Simulation summary

trigonal Ba<sub>2</sub>PbBr<sub>3</sub>I<sub>3</sub> (P3) was studied in r2SCAN, where its cell volume per atom equals 36.1 A^3/atom.
As measured, unstrained LaNiSb (P63/mmc) has a = 4.406, c = 8.396 Å (X-ray powder diffraction). Within r2SCAN, hexagonal LaNiSb (lanthanum nickel antimonide) (P6<sub>3</sub>/mmc) (+3.6% biaxial strain in the (10-10) plane) is found to have a c of 8.826 Å, a crystallographic density D<sub>x</sub> of 7.171 g/cm^3, a mean NN distance of 2.744 Å, a smallest first-neighbour distance of antimony of 2.531 Å, a maximum first-shell Sb–neighbour separation r<sub>max</sub> of 2.551 Å and a strain along the (10-10) plane normal of -3.490 %.